First-principles data

AsPTe3 [C2/m]
functional: DFT-LDA
volume: 26 Å³/atom

YNiGe [P63/mmc]
functional: r2SCAN meta-GGA
formation energy: -0.8 eV/atom

Sn2PtTe6 [P-3m1]
functional: BEEF-vdW
elastic constant C33: 23.33 GPa
elastic constant C44: 5.47 GPa
Poisson's ratio (Hill average): 0.331

Ca2LaNbO6 [C2/m]
functional: HSE06 hybrid DFT
mean distance from the Ca site to its 5 nearest neighbours: 2.390 Å

Te2O2SeS [Pm], (001)-plane biaxial strain: +2%, cell clamped out of plane
functional: rev-vdW-DF2
remark: doubtful: it relaxed to a cell whose proportions differ from the given one's by over 8%
hole mass (harmonic mean over directions): 0.615 m_e
median energy of the optical transitions: 3.199 eV
energy relative to the unstrained cell: 4.433 meV/atom
mean in-plane stress, positive in tension: 1.924 GPa

ZrMn6GaSn5 [P-6m2]
functional: HSE06 hybrid DFT
density of states within about 0.4 eV of the Fermi level: 0.327 states/eV per atom
spin polarisation near the Fermi level: -18.86 %
largest spin moment on one atom: 4.150 μB

USi3 [Pm-3m], ε_biax = +1.5% in the (001) plane
functional: PET-OMat-S (machine-learned potential)
lowest optical phonon at the zone centre (negative if imaginary): 164.1 cm⁻¹

delta-WC, ε_biax = -1.5% in the (11-20) plane
functional: r2SCAN meta-GGA
lattice constant a: 2.886 Å
lattice constant c: 2.794 Å
density: 15.94 g/cm³
mean distance to the nearest neighbour: 2.174 Å
shortest distance from W to its first shell of neighbours: 2.174 Å
longest distance from W to its first shell of neighbours: 2.187 Å
measured: unstrained WC (P-6m2): density = 15.6 g/cm³ (ceramic, hot-pressed); unstrained WC (hexagonal, MoC type, P-6m2): a = 2.9, c = 2.831 Å

Hf3O5 [C2/c]
functional: r2SCAN meta-GGA
remark: doubtful
formation energy: -3.4 eV/atom

Xe [P63/mmc], P = 8 GPa
functional: DFT-LDA
volume: 34 Å³/atom

C12H8AuN5O3 [C2], ε_biax = +0.75% in the (001) plane
functional: rVV10
energy relative to the unstrained cell: 0.125 meV/atom
mean in-plane stress, positive in tension: 0.323 GPa

Sc4ZrLi5 [P4/mmm]
functional: WC
calculated band gap: 0.0 eV

Fe5PtPdNi [Imma]
functional: DFT (PBEsol)
formation energy: 0.0 eV/atom

ordered Sn0.2Ge0.8Se [C2/m]
functional: r2SCAN meta-GGA
lattice constant a: 13.39 Å
lattice constant b: 4.028 Å
lattice constant c: 9.902 Å
density: 5.745 g/cm³
mean distance to the nearest neighbour: 2.761 Å
β of the conventional cell: 119.5 °

hexagonal Al4SiC4, ε_biax = -1% in the (0001) plane
functional: HSE06 hybrid DFT
calculated band gap: 1.9 eV
measured: unstrained Al4SiC4 (hexagonal, P63mc): band gap = 2.4 eV (single crystal, UV-Vis-NIR transmittance)

C6H8Al2O4 [P-1], +2% strain applied along the [001] axis
functional: r2SCAN+D3(BJ)
calculated band gap: 3.1 eV

MgZrZn [P4/nmm]
functional: r2SCAN meta-GGA
elastic constant C33: 96.75 GPa
elastic constant C44: 63.96 GPa
Poisson's ratio (Hill average): 0.233
longitudinal speed of sound in a polycrystal: 5.057 km/s
transverse speed of sound in a polycrystal: 2.984 km/s
elastic Debye temperature: 365.7 K

Mg7S5Se2 [R-3m], (0001)-plane biaxial strain: -2.4%, cell clamped out of plane
functional: mBJ
hole mass (harmonic mean over directions): 0.578 m_e

CoNb2Si2 [C2/m]
functional: r2SCAN meta-GGA
density: 7.100 g/cm³
mean distance to the nearest neighbour: 2.375 Å
lattice constant a: 9.678 Å
lattice constant b: 3.658 Å
lattice constant c: 9.085 Å
β of the conventional cell: 118.9 °

AgAlHBr3 [P1]
functional: PET-MAD-S 1.6 (machine-learned potential)
shear modulus (Hill average): 3.95 GPa
Young's modulus (Hill average): 9.98 GPa
Poisson's ratio (Hill average): 0.262
longitudinal speed of sound in a polycrystal: 1.870 km/s
transverse speed of sound in a polycrystal: 1.062 km/s
elastic Debye temperature: 113.6 K

TaS2 [R-3m], P = 4 GPa
functional: r2SCAN+D3(BJ)
lattice constant a: 3.318 Å
lattice constant c: 17.36 Å
density: 7.375 g/cm³
mean distance to the nearest neighbour: 2.449 Å
shortest distance from Ta to its first shell of neighbours: 2.449 Å
longest distance from Ta to its first shell of neighbours: 2.449 Å
measured: TaS2 (trigonal) at ambient pressure: density = 7.16 g/cm³ (powder, x-ray diffraction)

BaPb2Te3 [P-3m1], ε_biax = +0.5% in the (0001) plane
functional: GW (G0W0@HSE06)
calculated band gap: 2.0 eV

α-CF4 [C2/c], P = 6 GPa
functional: GLLB-SC
mean electron effective mass: 0.75 m_e

Mg4SSe3 [Pmm2]
functional: BLYP+D3(BJ)
calculated band gap: 3.1 eV